Simulation summary

Q: What does DFT-LDA give for an isolated sheet of Sn₃S₅Se (Cm) (1-layer)?
A: The computed bandgap is 1.02 eV.

Task: estimate the HSE06@PBE result for the (010) face of BaSnS₂ (P2₁/c) (thickness t = 6.0 Å).
Answer: computed bandgap 2.66 eV
As measured, bulk BaSnS2 (monoclinic, P21/c) has a band gap of 2.4 eV.

Task: estimate the HSE06@PBE result for Pb₃SSeTe (P3m1).
Answer: computed bandgap 0.57 eV

Q: What does hybrid DFT (HSE06) give for CaMgSi (Pnma)?
A: The computed bandgap is 0.23 eV.
In the lab, it shows a band gap of 0.26 eV (photoemission).